DFT results

* Ti47AuIn16 (Cm): r²SCAN volume 18.3 Å3/atom
* trigonal Hf-Ru-Ga compound HfRu$_{3}$Ga$_{2}$ (#164): r²SCAN volume 14.6 Å3/atom
* trirutile MgSb$_{2}$O$_{6}$: r2SCAN+rVV10 volume 11.1 Å3/atom; vs measured: volume = 10.97 Å³/atom (diffraction)
* tetragonal Sc-Ni-Al compound Sc$_{2}$NiAl$_{8}$ (#123): r²SCAN volume 16.4 Å3/atom
* CsLaCdSe3 (Cmcm): HSE06 volume 35.0 Å3/atom
* rhombohedral InGe$_{6}$Te$_{8}$ (#148): optB88-vdW volume 30.8 Å3/atom
* tetragonal AgCdGaSe$_{3}$ (silver cadmium gallium selenide) (#122): HSE06 volume 26.4 Å3/atom
* tetragonal Ag$_{2}$HgSiS$_{4}$ (#121): r²SCAN volume 22.4 Å3/atom
* orthorhombic Ag$_{2}$GeTe$_{2}$Se (#44): r2SCAN+rVV10 volume 28.8 Å3/atom
* CsCl-type RuSi (Pm-3m), no spin: r²SCAN volume 12.4 Å3/atom
* V3Si2 (P4/mbm): PBEsol volume 12.8 Å3/atom
* hexagonal antiperovskite Ba3SbN (P63/mmc): r²SCAN volume 33.4 Å3/atom
* tetragonal Pd$_{5}$CdS (palladium cadmium sulfide) (#123): r²SCAN volume 15.7 Å3/atom
* BiGa2Te3 (Immm): r2SCAN+rVV10 volume 28.3 Å3/atom
* rhombohedral CdGaSbTe (#160): PBEsol volume 31.2 Å3/atom
* orthorhombic Ga$_{2}$GeO$_{5}$ (#58): r²SCAN volume 12.3 Å3/atom